DFT results

* Ba5Nb2O9(O2) in Cmcm: r2SCAN stabilisation energy of the self-trapped hole relative to the delocalised hole 1.07 eV, separation between the STH level and the top of the valence band 2.14 eV
* Mo₂RbO₆ in Cmmm, No. 65, (010) surface plane: r2SCAN electron work function 1.46 eV
* calcium scandate in No. 62, (302) facet: r2SCAN+rVV10 surface energy σ 1.60 J/m^2
* Ba$_2$BiInS$_5$ in No. 62: HSE06 calculated minimum vertical gap between the valence and conduction bands 3.06 eV, calculated band gap with SOC 2.64 eV [lab value: Ba2BiInS5 (Cmc21): band gap = 1.55 eV (UV-vis-NIR optical absorption)]
* Rb$_2$BaO$_2$ in No. 166, (0001) facet: band alignment in G0W0 (on r2SCAN's bands) IP (G0W0) 2.16 eV, G0W0 electron affinity of the most stable surface -0.11 eV
* CsCuHfS$_3$ in No. 63, (010) facet: r2SCAN ionization energy 1.54 eV
* Hf$_5$Si$_3$B in No. 193, (11$\bar{2}$0) facet: r2SCAN surface energy σ 2.16 J/m^2
* Rb$_2$SrB$_3$CN$_2$ in No. 5: r2SCAN+rVV10 atomic volume 26.1 A^3/atom
* TaMo7Ge4Si12 in P4/mmm, compare: mixture: LDA V$_0$ (LDA) 13.54 A^3/atom, LDA-calculated formation enthalpy ΔH$_f$ at 0 K -0.493 eV atom⁻¹
* RbIrGa4Ge2 in P4/mmm, (100) surface: r2SCAN surface energy σ 0.60 J/m^2
* Sr$_{11}$Mg$_{24}$Sb$_{24}$ in No. 148: r2SCAN net spin moment 0.00 μB/atom
* MgInAsTe in No. 156: r2SCAN+rVV10 atomic volume 30.5 A^3/atom
* rock-salt magnesium sulfide in No. 225: DD-r2SCANH calculated bandgap energy 4.73 eV
* B$_2$C$_3$N$_6$ in No. 167, (0001) facet: r2SCAN ionization energy 6.73 eV
* NaRhSeS in No. 160: HSE06 calculated bandgap energy 1.86 eV
* LiCu$_3$ZnSi$_2$S$_7$ in No. 1, (100) facet: the study of adsorption in HSE06 (starting from r2SCAN's structures) HSE06-calculated hydrogen adsorption energy ΔE_H 1.26 eV
* Ca2BN2H in Pnma: r2SCAN ion-clamped dielectric constant (r²SCAN) 3.90
* Ni$_2$Cu$_5$Sn$_4$Sb$_4$ in No. 164: r2SCAN atomic volume 19.2 A^3/atom
* ThOs$_2$P$_2$ in No. 62: r2SCAN+rVV10 modulus of elasticity in shear 132 GPa, elastic modulus 331 GPa
* Sr$_{16}$Bi$_7$PdSc$_7$HfO$_{48}$ in No. 2, (111) facet: r2SCAN (remark: may be polar) surface energy σ 1.30 J/m^2
* Co3RhSn4 in P-62m, (20-21) surface: r2SCAN surface energy σ 1.29 J/m^2
* Zr$_5$Al$_{13}$Ge$_2$ in No. 12: r2SCAN with the RPA's correction RPA-corrected mean E$_{vac}$ for a set of vacancies 1.95 eV
* Ni$_7$PtGa$_{16}$S$_{32}$ in No. 8: r2SCAN+rVV10 atomic volume 19.4 A^3/atom
* MgNi$_8$Zn$_{10}$Ga$_2$Ge$_3$ in No. 8: HSE06 calculated bandgap energy 0.00 eV